First-principles data

compound & space group & case & measured & theory & remark & result \\
\hline
Pt$_{3}$NiGeSi$_{3}$ & Pm & - & - & DFT (LDA) & - & density of states within about 0.2 eV of the Fermi level 0.280 states/eV per atom \\
MnVPSb & P3m1 & at 2 GPa & - & AM05 & - & density of states within about 0.2 eV of the Fermi level 0.580 states/eV per atom; mean Fermi velocity 2.259 10⁵ m/s; spin polarisation near the Fermi level -29.55 %; largest spin moment on one atom 1.898 μB \\
Heusler AuCuZn2 & Fm-3m & - & - & DFT-r2SCAN & - & density of states within about 0.2 eV of the Fermi level 0.228 states/eV per atom; mean Fermi velocity 14.33 10⁵ m/s \\
MgRuP$_{2}$ & R3m & at 3 GPa & - & DFT-r2SCAN & - & density of states within about 0.2 eV of the Fermi level 0.810 states/eV per atom; mean Fermi velocity 3.562 10⁵ m/s \\
trigonal barium silicide & P-3m1 & at 2 GPa & - & revPBE & - & density of states within about 0.2 eV of the Fermi level 0.390 states/eV per atom \\
TiTaC$_{2}$ & R3m & - & - & DFT-PBE & - & density of states within about 0.2 eV of the Fermi level 0.358 states/eV per atom; mean Fermi velocity 4.830 10⁵ m/s \\
AlBNSb & Cm & - & - & DFT-r2SCAN & - & density of states within about 0.2 eV of the Fermi level 0.204 states/eV per atom \\
molybdenum(IV) telluride & - & two-dimensional structure, -1.6% equibiaxial in-plane strain & - & WC & - & density of states within about 0.2 eV of the Fermi level 0.235 states/eV per atom; energy relative to the unstrained cell 7.330 meV/atom; mean in-plane stress, positive in tension -2.063 N/m \\
lithium gallium ditelluride & - & two-dimensional structure & - & DFT-r2SCAN & doubtful & density of states within about 0.2 eV of the Fermi level 0.278 states/eV per atom \\
ZrTi$_{2}$TaVN$_{5}$ & Imm2 & - & - & DFT (LDA) & - & density of states within about 0.2 eV of the Fermi level 0.578 states/eV per atom; spin polarisation near the Fermi level 2.27 %; largest spin moment on one atom 0.093 μB \\
bcc Fe & Im-3m & - & shear modulus = 82 GPa (α, 293 K), Young's modulus = 207 GPa (α, bcc, 298 K), C11 = 237 GPa (α, single crystal) & optB86b-vdW & - & density of states within about 0.2 eV of the Fermi level 0.976 states/eV per atom; mean Fermi velocity 4.052 10⁵ m/s; spin polarisation near the Fermi level 44.90 %; shear modulus (Hill average) 96.19 GPa; Young's modulus (Hill average) 250.8 GPa; elastic constant C11 309.5 GPa \\
2H-calcium digermanide & - & - & - & DFT-PBE & - & density of states within about 0.2 eV of the Fermi level 0.113 states/eV per atom \\
hexagonal close-packed zirconium & - & - & - & MS2 & - & density of states within about 0.2 eV of the Fermi level 0.952 states/eV per atom \\
Ag$_{2}$CuSn & Pmm2 & - & - & DFT (LDA) & - & density of states within about 0.2 eV of the Fermi level 0.258 states/eV per atom; shear modulus (Hill average) 35.46 GPa; Young's modulus (Hill average) 96.88 GPa; Poisson's ratio (Hill average) 0.366; longitudinal speed of sound in a polycrystal 4.093 km/s; transverse speed of sound in a polycrystal 1.881 km/s \\
RhO2 & - & sheet, +2% biaxial strain in its plane & - & DFT-PBEsol & - & density of states within about 0.2 eV of the Fermi level 0.974 states/eV per atom; energy relative to the unstrained cell 11.86 meV/atom; mean in-plane stress, positive in tension 3.549 N/m \\
rocksalt titanium(III) nitride & Fm-3m & constrained to the GaN lattice & - & DFT (LDA) & - & density of states within about 0.2 eV of the Fermi level 0.404 states/eV per atom; mean Fermi velocity 7.268 10⁵ m/s \\
EuMg$_{2}$Sb$_{2}$ & P-3m1 & - & - & DFT-r2SCAN & doubtful & density of states within about 0.2 eV of the Fermi level 0.201 states/eV per atom; spin polarisation near the Fermi level 95.55 % \\
orthorhombic AuCuMg2Si2 & F222 & on the lattice of AuCuZn2Si2 & - & AM05 & - & density of states within about 0.2 eV of the Fermi level 0.366 states/eV per atom \\
WMo & P4/mmm & - & - & DFT-PBEsol & - & density of states within about 0.2 eV of the Fermi level 0.547 states/eV per atom \\
SnSi$_{3}$Ge$_{4}$ & P3m1 & - & - & DFT-PBEsol & - & density of states within about 0.2 eV of the Fermi level 0.096 states/eV per atom \\
ScBN$_{2}$ & P-6m2 & constrained to the AlBN$_{2}$ lattice & - & rev-vdW-DF2 & - & density of states within about 0.2 eV of the Fermi level 0.289 states/eV per atom; mean Fermi velocity 2.942 10⁵ m/s \\
Ba$_{2}$ZrNbO$_{6}$ & P4/mmm & - & - & WC & - & density of states within about 0.2 eV of the Fermi level 0.253 states/eV per atom \\
rocksalt yttrium(III) phosphide & Fm-3m & - & - & WC & - & density of states within about 0.2 eV of the Fermi level 0.111 states/eV per atom; Drude plasma energy (mean over directions) 2.336 eV; resistivity times mean free path, ρλ (mean over directions) 61.45 10⁻¹⁶ Ω m² \\
Ag$_{3}$In$_{3}$SnSb & Pmm2 & - & - & DFT-PBE & doubtful: the k-mesh, or the interpolation on it, may be too coarse & density of states within about 0.2 eV of the Fermi level 0.367 states/eV per atom \\
Sn$_{2}$C$_{3}$ & R3m & - & - & DFT (LDA) & - & density of states within about 0.2 eV of the Fermi level 0.147 states/eV per atom \\
TaWN$_{2}$ & P-6m2 & ε$_{biax}$ = -2.25% in the (10-10) plane & - & DFT-PBEsol & - & density of states within about 0.2 eV of the Fermi level 0.402 states/eV per atom; mean Fermi velocity 5.658 10⁵ m/s; energy relative to the unstrained cell 27.79 meV/atom; mean in-plane stress, positive in tension -19.50 GPa \\
Cd$_{2}$SSe & P4/mmm & - & - & optB88-vdW & - & density of states within about 0.2 eV of the Fermi level 0.109 states/eV per atom \\
SnZr2CGe2 & I-4m2 & - & - & DFT (LDA) & doubtful & density of states within about 0.2 eV of the Fermi level 0.435 states/eV per atom \\
TaNiSi & F-43m & constrained to the VNiSi lattice & - & DFT-PBEsol & - & density of states within about 0.2 eV of the Fermi level 0.647 states/eV per atom; mean Fermi velocity 4.219 10⁵ m/s; largest spin moment on one atom 0.000 μB; Drude plasma energy (mean over directions) 5.149 eV; resistivity times mean free path, ρλ (mean over directions) 8.490 10⁻¹⁶ Ω m² \\
MgTi & R-3m & - & - & DFT-PBEsol & - & density of states within about 0.2 eV of the Fermi level 0.799 states/eV per atom; mean Fermi velocity 2.717 10⁵ m/s \\
FeCoPtNi & Pmmm & +1.2% biaxial strain in the (010) plane & - & DFT (LDA) & - & density of states within about 0.2 eV of the Fermi level 0.795 states/eV per atom; mean Fermi velocity 3.457 10⁵ m/s; spin polarisation near the Fermi level -36.30 %; largest spin moment on one atom 2.799 μB \\
Co & Fm-3m & -1.5% uniaxial strain along [110] & Co (cubic close-packed (fcc), nanocrystalline, Fm-3m): ordered moment = 1.8 μB (film, 21.6 nm, for Co, 300 K, SQUID magnetometry) & DFT (LDA) & - & density of states within about 0.2 eV of the Fermi level 1.169 states/eV per atom; mean Fermi velocity 3.646 10⁵ m/s; spin polarisation near the Fermi level -64.51 %; largest spin moment on one atom 1.603 μB; energy relative to the unstrained cell 2.978 meV/atom; uniaxial stress, positive in tension -5.659 GPa \\